At the MACE-MPA-0 (machine-learned potential) level, SbO2 (antimony tetroxide) in I4_1/amd shows a volume per atom of 16 Å^3/atom. As measured, SbO2 (Pna21) has a volume of 12.81 Å³/atom (diffraction). At the GGA-PBE level, layered perovskite Sr2RuO4 in I4/mmm shows a mean density of states in a window of roughly ±0.2 eV centred on E_F of 0.507 states/eV per atom, a near-E_F spin polarization of 9.48 % and a largest on-site spin moment of 0.191 μ_B. At the LDA level, 18R-zinc sulfide shows a hole conductivity effective mass (directional harmonic mean) of 0.394 m_e. In experiments on ZnS (phase not stated), the hole mass is 0.59 m_e. At the GGA-PBEsol level, CaSn in Cmcm shows a mean density of states in a window of roughly ±0.2 eV centred on E_F of 0.497 states/eV per atom and an avg. Fermi velocity v_F of 4.345 10⁵ m/s. At the GGA-PBE level, Cu5Zn8 in I-43m ((001) in-plane biaxial strain of +1%) shows a volume per atom of 14 Å^3/atom. As measured, unstrained Cu5Zn8 (I-43m) has a volume of 13.46 Å³/atom (diffraction). At the GGA-PBE level, cubic GeTe in Fm-3m shows a volume per atom of 27 Å^3/atom. Measurements on it find a volume of 27.16 Å³/atom (diffraction). At the GGA-PBEsol level, C15 SrAl2 shows a lowest optical-branch frequency at the BZ center (negative for an imaginary mode) of 131.2 1/cm. At the GGA-PBE level, Pb2ZrSnO6 in Pmm2 (remark: doubtful: it includes the strain energy of another functional's geometry) shows a heat of formation of -1.8 eV atom⁻¹. At the r²SCAN level, Rb2NaSbCl6 in Fm-3m (constrained to the Rb2CuSbCl6 lattice) shows an electron effective mass of 0.57 m_e. At the SevenNet-0 (machine-learned potential) level, IrCo3Si8 in Cmmm (remark: without LO-TO splitting) shows a maximum zone-center phonon frequency (no LO-TO splitting) of 380 1/cm. At the GW (G0W0@LDA) level, CsLi3S2 in P-3m1 ((0001) in-plane biaxial strain of -1%) shows a calculated minimum direct band gap of 4.655 eV. According to GGA-PBEsol, PtPdSi2 in Pmc2_1 ((010) in-plane biaxial strain of +3.6%) has a mean density of states in a window of roughly ±0.2 eV centred on E_F of 0.240 states/eV per atom, an E_strain of 26.84 meV/atom and a mean in-plane stress (negative in compression) of 8.020 GPa. At the AM05 level, Ti2TaN3 in Immm shows a mean density of states in a window of roughly ±0.2 eV centred on E_F of 0.403 states/eV per atom. At the r²SCAN level, Ni4PtSi3 in R3 shows a volume per atom of 12 Å^3/atom. According to PW91, Cu2NiO4 in Imma (-1.5% biaxial strain in the (001) plane) has a volume per atom of 10 Å^3/atom. At the GGA-PBE level, HgInGaTe4 in I-4 shows a volume per atom of 36 Å^3/atom. According to GGA-PBEsol, Al5As4Sb in I-4m2 ((001) in-plane biaxial strain of -1%) has a perpendicular strain ε_⊥ along the (001) normal of 1.016 %. At the GGA-PBEsol level, VMoCo2Si2 in Pmn2_1 shows a maximum distance from V to its first-shell neighbors of 3.188 Å. At the GGA-PBE level, a sheet of TaS2 shows a workfunction of 5.9 eV. According to HSE06@PBE, LuSi2NbO8 in I-4m2 ((001) in-plane biaxial strain of -3%) has a calculated band gap of 5.1 eV. According to PET-MAD-S 1.6+D3(BJ) (machine-learned potential), cubic strontium titanate in Pm-3m has an incompressibility of 179 GPa. Experimentally, SrTiO3 (Pm-3m) has a bulk modulus of 174 GPa (perovskite, isotropic aggregate). At the TASK level, elpasolite CLYC (-0.8% uniaxial deformation along [001]) shows a calculated minimum direct band gap of 6.528 eV. Experimentally, unstrained Cs2LiYCl6 (Fm-3m) has a band gap of 7.5 eV (estimate from optical spectroscopy). At the r²SCAN level, W3MoSi8 in P2/m ((010) in-plane biaxial strain of -3%) shows a lattice parameter a of 4.380 Å, a unit-cell edge length b of 4.589 Å, a c-axis lattice parameter of 7.615 Å, a crystal density of 9.461 g cm⁻³, an average nearest-neighbor distance ⟨d_NN⟩ of 2.518 Å and a shortest Mo–neighbor distance in the first coordination shell of 2.529 Å. At the MACE-MPA-0 (machine-learned potential) level, Pb3ZrTi2O9 in Cmmm shows a volume per atom of 13 Å^3/atom.